Simulation summary

NiPtIr2Si4 (Pm) was studied in AM05, where its average volume per atom equals 13.7 Å³/atom.
Within rev-vdW-DF2, ZnSnO2 (Pm) is found to have an average volume per atom of 18.8 Å³/atom.
Within rev-vdW-DF2, GeSi2C2 (R3m) (pressurized to 0.5 GPa) is found to have an average volume per atom of 12.6 Å³/atom.
layered hexagonal scandium(III) nitride was studied in PBEsol, where its average volume per atom equals 13.1 Å³/atom. Measurements on ScN (Fm-3m) find a volume of 10.94 Å³/atom (diffraction).